Simulation summary

| Formula | Symmetry | Method | Result | observed |
|---|---|---|---|---|
| ZrRuSi | P-62m, no. 189 | DFT (r2SCAN) | average volume per atom 15.9 A^3/atom | volume 15.78 Å³/atom (diffraction) |
| La$_4$As$_2$TeSe | P2/m, no. 10 | r2SCAN+rVV10 | ε$_2$ at 0.5 eV excluding the intraband (Drude) term 9.0; ε$_2$ at 0.75 eV excluding the intraband (Drude) term 4.2; ε$_2$ at 1 eV excluding the intraband (Drude) term 1.7; ε$_2$ at 1.25 eV excluding the intraband (Drude) term 0.82; ε$_2$ at 1.5 eV excluding the intraband (Drude) term 0.57; ε$_2$ at 2 eV excluding the intraband (Drude) term 1.4 | - |